Within SCAN, Ga2AgMo (space group P4/mmm, no. 123) (remark: doubtful) is found to have a mean Fermi velocity ⟨vF⟩ of 4.311 10⁵ m/s. MgSnO2 (space group I4mm) (+1% biaxial strain in the (100) plane) was studied in r2SCAN+D3(BJ), where its lowest optical phonon frequency at Γ (imaginary shown as negative) equals 218.9 1/cm. Ba2Rh (space group P63mc) was studied in HSE12, where its average DOS within approximately ±0.2 eV of the Fermi level equals 0.516 states/eV per atom, its GH equals 5.29 GPa, its E_VRH equals 13.76 GPa, its C11 equals 31.77 GPa, its C12 equals 12.89 GPa and its C13 equals 4.95 GPa. Within GAM, Mg2SiTe4 (space group I-42m, no. 121) (remark: doubtful) is found to have a directionally averaged hole effective mass (harmonic mean) of 1.084 m_e. Within PBEsol on HSE06 bands with spin–orbit coupling, ordered Mg0.25Zn0.75O (space group P-43m, no. 215) is found to have an isotropic average of the electron mobility at room temperature of 243.8 cm2/V·s, an electron mobility parallel to the applied stress at room temperature of 243.8 cm2/V·s and an average electron mobility perpendicular to the stress at room temperature of 243.8 cm2/V·s. Within DFT (PBEsol), hexagonal-diamond Ge (space group P6_3/mmc, no. 194) (biaxial ε∥ = +2.4%, (11-20) plane) (remark: without LO-TO splitting) is found to have a highest-frequency Γ mode without LO–TO splitting of 279 1/cm. Measurements on unstrained Ge (4-layer polytype, P63/mmc) find a highest zone-centre phonon of 299 cm⁻¹ (powder, Raman). ZrGeO4 (space group Cmmm) (-1.5% biaxial strain in the (001) plane) was studied in DFT (r2SCAN) (remark: without LO-TO splitting), where its highest-frequency Γ mode without LO–TO splitting equals 835 1/cm. In experiments on unstrained ZrGeO4 (I41/a), the highest zone-centre phonon is 802 cm⁻¹ (powder, Raman spectroscopy). MgAg5 (space group F-43m) was studied in HISS, where its lowest optical phonon frequency at Γ (imaginary shown as negative) equals -32.41 1/cm.